Computed values

ordered NaBr$_{0.5}$I$_{0.5}$ (P4/mmm) by HSE06 -> volume 30.9 Å³ per atom
hexagonal CdTe, +3.6% shear strain between [11-20] and [1-100] by HSE06 -> calculated band gap 1.46 eV; vs experiment: CdTe (P63mc): band gap = 1.47 eV (film, UV-Vis absorption)
Hf5FeZn4 (P4/mmm) by PBEsol -> density 11.96 g/cm³, mean distance to the nearest neighbour 2.780 Å, lattice constant a 3.207 Å, lattice constant c 16.34 Å, mean distance from the Hf site to its first shell of neighbours 2.887 Å
BaSn$_2$Te$_3$ (P$\bar{3}$m1), +2.4% uniaxial strain along [0001] by PBEsol -> volume 34.8 Å³ per atom
BeMnO$_2$ (I$\bar{4}$2d) by DD-r2SCANH (remark: not the ground state) -> largest spin moment on one atom 4.531 μB
NbTiSe$_4$ (Cmmm) by HSE06 (remark: doubtful: it includes the strain energy of another functional's geometry) -> formation energy -0.91 eV per atom
Cu2InGaS4 (I-42m), at 6 GPa by PBEsol -> electron effective mass 0.10 electron masses
C2H3N5O2 (P212121) by r2SCAN+D3(BJ) (remark: doubtful: it includes the strain energy of another functional's geometry) -> formation energy 0.05 eV per atom
Al5S6 (C2/m), on the lattice of Sc5S6 by PBEsol -> calculated band gap 0.00 eV
TiAgGe$_2$ (P4/nmm), on the lattice of HfAgGe2 by HSE06 -> calculated band gap 0.00 eV
AgAu (R$\bar{3}$m) by LDA -> calculated band gap 0.00 eV
MgTiF$_6$ (P$\bar{3}$1c), -3% uniaxial strain along [0001] by HSE06 -> mean transverse strain 0.595 %
Co$_6$CuAg (Pmm2), at 10 GPa by PBEsol -> density of states within about 0.2 eV of the Fermi level 0.974 states/eV per atom, spin polarisation near the Fermi level -68.61 %, largest spin moment on one atom 1.732 μB
Y$_2$AgGe$_6$ (Amm2) by SCAN (remark: doubtful: the k-mesh, or the interpolation on it, may be too coarse) -> density of states within about 0.2 eV of the Fermi level 0.280 states/eV per atom
Ta3B2 (P4/mbm) by r2SCAN-L -> density of states within about 0.2 eV of the Fermi level 0.252 states/eV per atom
IrPtNi$_3$Al$_5$ (P4mm), -1.2% biaxial strain in the (001) plane by HSE06 -> density of states within about 0.2 eV of the Fermi level 0.233 states/eV per atom
YScAlIn$_3$Te$_6$ (P1) by BEEF-vdW (remark: doubtful: it includes the strain energy of another functional's geometry) -> formation energy -0.68 eV per atom
NaBiTi$_2$O$_6$ (R3), -2.4% biaxial strain in the (0001) plane by PBEsol -> volume 11.2 Å³ per atom
CoPd3 (R-3m), at 10 GPa by PBEsol -> volume 13.1 Å³ per atom
BaFeO$_2$H (P4/mmm) by PBEsol -> transverse speed of sound in a polycrystal 3.582 km/s, elastic Debye temperature 522.7 K
Ba2PtNiS6 (Fm-3m), at 2 GPa by PET-MAD-S 1.6 (machine-learned potential) -> volume 20.8 Å³ per atom
RbCrS$_2$O$_8$ (P$\bar{3}$) by mBJ -> magnetic moment 0.25 μB per atom; vs experiment: saturation moment per atom = 0.25 μB (powder, 1.8 K, magnetisation against field)
HfCr$_3$C$_2$N$_2$ (C2/m) by HSE06 -> volume 9.1 Å³ per atom
Fe$_2$Co$_2$Pd$_4$As$_3$P (Fmm2) by PBEsol -> density of states within about 0.4 eV of the Fermi level 0.846 states/eV per atom